Simulation summary

Task: estimate the DFT (PBE) result for alpha-Ga2O3 in R-3c.
Answer: electron effective mass 0.23 m_e
Experiment gives Ga2O3 (alpha (corundum, rhombohedral), R-3c) an electron mass of 0.297 m_e (film, in the basal plane, infrared ellipsometry).

Q: What does vdW-DF-cx give for Mg2PtGa in F-43m?
A: The density of states within about 0.2 eV of the Fermi level is 0.269 states/eV per atom and the mean Fermi velocity is 10.03 10⁵ m/s.